Within DFT-r2SCAN, the (20-21) face of Pd6TaTi [P63/mmc] is found to have a specific surface energy of 1.96 J/m². Within learned potential, on a structure that it relaxed and DFT didn't, the (110) surface of Heusler Ru2TiAl [Fm-3m] is found to have an adsorption energy of CO predicted by a machine-learned interatomic potential on its own optimized structure, with no DFT optimization of -1.93 eV. The (011) face of V2CuAg5O8 [P1] was studied in DFT-r2SCAN, where its specific surface energy equals 0.51 J/m². PdFe3 [P4/nmm] was studied in DFT-r2SCAN (remark: the magnetic order is undecided), where its net magnetization equals 0.00 μB per atom. The (111) face of KSbO3-type Ru3Bi3O11 was studied in DFT-r2SCAN, where its electron work function equals 5.21 eV. Fe2PtSi [F-43m] was studied in DFT-r2SCAN, where its formation enthalpy equals -0.31 eV/atom. Ca5Sr2Rb2 [P-3m1] was studied in r2SCAN+rVV10, where its average volume per atom equals 52.5 Å³/atom. Within DFT-r2SCAN, TiInLaBaO6 [R3] is found to have a mass density of 6.59 g/cm³, an energy above the lowest-energy combination of other phases of 24 meV atom⁻¹ and an energy of cohesion of 6.09 eV/atom. Within DFT-r2SCAN, NiCu2Be2Ga [I4/mmm] is found to have a shear elastic modulus of 69 GPa and a modulus of elasticity in tension of 178 GPa. Within r2SCAN+rVV10, the (10-10) surface of CsMo3Se3 [P63/m] is found to have an electron work function of 2.80 eV. The (10-10) surface of Hf2V3Re [P63/mmc] was studied in DFT-r2SCAN, where its electron work function equals 3.76 eV. CdZn3S4 [I-42m] was studied in r2SCAN+rVV10, where its formation enthalpy equals -0.92 eV/atom. LaCa3O4 [Pm-3m] was studied in DFT-r2SCAN, where its shear elastic modulus equals 73 GPa and its modulus of elasticity in tension equals 183 GPa. Within r2SCAN+rVV10, Al4NiRb2Si2 [I4/mmm] is found to have a mass density of 3.30 g/cm³, an energy above the lowest-energy combination of other phases of 31 meV atom⁻¹, an energy of cohesion of 3.69 eV/atom and a total density of states (TDOS) at E_F of 0.19 per eV per atom. The (10-1) face of SnNiLi [P21/m] (NM calculation) was studied in DFT-r2SCAN (remark: perhaps lowered by a distortion), where its specific surface energy equals 0.85 J/m². Within DFT-PBEsol, Pt3Si [P4/nmm] is found to have a shear elastic modulus of 70 GPa and a modulus of elasticity in tension of 193 GPa. Within DFT-HSE06, TeO3 [Fd-3m] is found to have a theoretical direct band gap of 2.60 eV, a theoretical band gap in the presence of spin-orbit coupling of 2.22 eV, a mass density of 4.69 g/cm³ and an energy above the lowest-energy combination of other phases of -19 meV atom⁻¹. When TeO3 (VF3-type rhombohedral (phase I, beta-TeO3), R-3c) is measured, the band gap is 3.25 eV (powder). When TeO3 (α) is measured, the density is 5.07 g/cm³. La2Ba2Sb3 [I-4] was studied in DFT-r2SCAN, where its shear elastic modulus equals 21 GPa and its modulus of elasticity in tension equals 53 GPa. Mg6Sb2Te3 [I-4m2] was studied in r2SCAN+rVV10, where its shear elastic modulus equals 17 GPa and its modulus of elasticity in tension equals 45 GPa. Within DFT-r2SCAN, Ga5CoCa [P4/mmm] is found to have an average volume per atom of 17.1 Å³/atom. Within an estimate of Ce³⁺'s light (r2SCAN+U ΔSCF and a learned potential's force constants, scaled to measurement), SrBaSF2 [P3m1] is found to have an estimated E_em (Ce³⁺, 5d→4f) of 3.04 eV. Within DFT-HSE06, ordered GeTe0.25Se0.75 [P3m1] is found to have a theoretical direct band gap of 0.39 eV and a theoretical band gap in the presence of spin-orbit coupling of 0.25 eV. Within DFT-r2SCAN, the (0001) face of Zr6ScMgLi13N14 [P3] is found to have a specific surface energy of 0.60 J/m². Zr3TeO8 [Pc] was studied in DFT-r2SCAN, where its theoretical direct band gap equals 3.38 eV. Within DFT-HSE06, SnZn31Te32 [P-43m] is found to have a theoretical E_g of 1.21 eV. Within DFT-r2SCAN, Nb9Li7O18 [P-62m] is found to have a net magnetization of 0.00 μB per atom. Within r2SCANh, Sn7AlGa16O39F [Pm] is found to have a mass density of 5.87 g/cm³ and an energy above the lowest-energy combination of other phases of 91 meV atom⁻¹. The (110) face of Al2BeC2 [I-42d] was studied in DFT-PBEsol, where its IP equals 4.98 eV. Within RPA, on RPBE's structures, the (0001) face of PtYAs [P63/mmc] is found to have a hydrogen adsorption energy in the random phase approximation of -0.74 eV. Within r2SCAN+U, Cr7IrTa8O32 [P1] is found to have an average volume per atom of 10.9 Å³/atom. Within DFT-HSE06, ordered Mg0.2Cd0.8O [I-4] is found to have a theoretical direct band gap of 1.63 eV, a theoretical band gap in the presence of spin-orbit coupling of 1.62 eV, a mass density of 6.02 g/cm³ and an energy above the lowest-energy combination of other phases of 50 meV atom⁻¹. CsAgTe [R-3] was studied in r2SCAN+rVV10, where its net magnetization equals 0.00 μB per atom.